Ga7N3Sb2As2 (P1)
functional: SevenNet-l3i5 (machine-learned potential)
remark: doubtful: it relaxed to a cell whose proportions differ from the given one's by over 8%
formation enthalpy: 0.0 eV per atom

Co2Ta (Fd-3m)
functional: WC
net spin moment: 0.2 Bohr magnetons per atom

triclinic CaGe2O5, -1.5% biaxial strain in the (001) plane
functional: HSE06 hybrid DFT
a: 5.374 Å
b-axis length: 5.438 Å
lattice parameter c: 6.920 Å
volumetric mass density: 4.919 g/cm^3
mean nearest-neighbour distance: 1.828 Å
shortest O nearest-neighbour distance: 1.738 Å
experiment: CaGe2O5 (P-1): c = 6.862 Å (powder X-ray diffraction, on the paper's own axes); unstrained CaGe2O5 (phase not stated): density = 4.86 g/cm³

gamma′-AlNi3 (Pm-3m)
functional: LDA+SOC
net spin moment: 0.1 Bohr magnetons per atom
experiment: saturation moment per atom = 0.0575 μB (L12)

C4H8N2O2Se (P-1), +0.5% biaxial strain in the (010) plane
functional: r2SCAN+D3(BJ)
strain energy per atom: -0.002 meV atom⁻¹
average in-plane stress (σ_xx + σ_yy)/2 (tensile > 0): 0.109 GPa

SnAuSb (F-43m)
functional: GGA-PBEsol
bulk modulus B: 80 GPa

Ni2PdCuMn2 (P4/mmm), at 4 GPa
functional: DFT-LDA
electronic DOS in a window of about ±0.2 eV centered on the Fermi energy: 0.581 states/eV per atom
spin polarization near E_F: -21.75 %
maximum local spin moment: 3.445 μB

IrTiLiSi (F-43m)
functional: GGA-PBEsol
bulk modulus B: 185 GPa

Al3Co2Fe2Si (P4/mmm), P4/mmm order with 17% unlike pairs
functional: r2SCAN meta-GGA
remark: doubtful: it includes the strain energy of another functional's geometry
energy difference ΔE with respect to the P4/mmm arrangement having 8% dissimilar-atom pairs: 29.72 meV atom⁻¹

NiRh6V5 (Immm), -1% uniaxial strain along [100]
functional: r2SCAN meta-GGA
electronic DOS in a window of about ±0.4 eV centered on the Fermi energy: 0.921 states/eV per atom
strain energy per atom: 0.761 meV atom⁻¹
uniaxial stress (tension positive): -1.706 GPa

K2Ge2F4ICl (Pm)
functional: r2SCAN meta-GGA
average volume per atom: 26 Å^3/atom

Ti5Sc3P8 (R-3m)
functional: PET-OMat-S (machine-learned potential)
average volume per atom: 17 Å^3/atom

Pb3O4 (Pbam), -0.5% biaxial strain in the (001) plane
functional: GGA-PBEsol
average electron effective mass: 0.57 m_0

VSn2PtSe8 (P3m1), +1.6% uniaxial strain along [0001]
functional: HSE06 hybrid DFT
maximum local spin moment: 1.527 μB

CuSiO3 (Pmma)
functional: AM05+SOC
remark: not the ground state
maximum local spin moment: 0.626 μB
magnitude of the largest atomic orbital magnetic moment: 0.069 μB

MoYN2 (R-3m)
functional: WC
electronic DOS in a window of about ±0.2 eV centered on the Fermi energy: 0.420 states/eV per atom
Fermi-surface average of v_F: 4.045 10⁵ m/s

CdZn4S3Te2 (Imm2)
functional: HLE17
directionally averaged hole effective mass (harmonic mean): 0.642 m_0

Xe (Im-3m), at 0.5 GPa
functional: QSGW
calculated smallest valence-to-conduction band gap at the same k-point: 10.08 eV
median ħω of optical transitions: 13.80 eV
experiment: Xe (solid, Fm-3m) at ambient pressure: band gap = 9.27 eV

NiMoNb2 (P4/mmm)
functional: PET-OMat-S (machine-learned potential)
shear modulus (VRH average): 54.33 GPa
E_Hill: 148.8 GPa
stiffness matrix element C11: 287.9 GPa
stiffness matrix element C12: 161.8 GPa
stiffness matrix element C13: 132.6 GPa
stiffness matrix element C33: 277.9 GPa

β-Mn2V2O7 (C2/m), -2.4% biaxial strain in the (001) plane, other dimensions held
functional: HSE06 hybrid DFT
calculated energy band gap: 2.3 eV
experiment: unstrained Mn2V2O7 (beta, monoclinic thortveitite-like, C2/m): band gap = 1.75 eV (powder, UV-vis diffuse reflectance)

TiSn2Se6 (R-3)
functional: rev-vdW-DF2
formation enthalpy: -0.5 eV per atom

Pb3MgSnSe5 (R-3m), R-3m order with 33% unlike pairs
functional: PET-OMat-S (machine-learned potential)
bulk modulus B: 47 GPa

Bi3FeO7 (C2221)
functional: r2SCAN meta-GGA
remark: not the ground state
electronic DOS in a window of about ±0.4 eV centered on the Fermi energy: 0.261 states/eV per atom
spin polarization near E_F: 33.61 %
maximum local spin moment: 2.992 μB

IrLa2Ba (R-3m), +0.5% biaxial strain in the (0001) plane
functional: vdW-DF-cx
remark: doubtful
Fermi-surface average of v_F: 2.999 10⁵ m/s

Al3In3P2As4 (P3m1)
functional: MS1
formation enthalpy: -0.4 eV per atom

TaNiB (Cmcm), at 8 GPa
functional: BEEF-vdW
average volume per atom: 11 Å^3/atom

Zn4STe3 (R3m)
functional: r2SCAN meta-GGA
average volume per atom: 26 Å^3/atom

MnMgRb2F6 (P4/mmm), +1% biaxial strain in the (001) plane
functional: HSE06+BSE
remark: not the ground state
electron–hole binding energy of the lowest direct excitonic state: 2.027 eV
RI at 589 nm (incl. excitons): 1.469

Ir2Ge3 (C2/c)
functional: r2SCAN meta-GGA
average distance from the Ir site to its 6 nearest neighbors: 2.486 Å

Cd4MgSSe4 (R3m), on the lattice of MgZn4SSe4
functional: HSE06 hybrid DFT
calculated smallest valence-to-conduction band gap at the same k-point: 2.244 eV

Ti3Ag2 (I4/mmm)
functional: GGA-PBEsol
stiffness matrix element C33: 143.4 GPa
stiffness matrix element C44: 85.90 GPa
Hill-averaged Poisson ratio: 0.343
polycrystalline P-wave velocity: 5.066 km/s
transverse sound velocity v_t of the polycrystalline aggregate: 2.475 km/s
Debye temperature from elastic constants: 325.4 K

CF4 (C2/c), at 4 GPa
functional: vdW-DF2
calculated energy band gap: 9.4 eV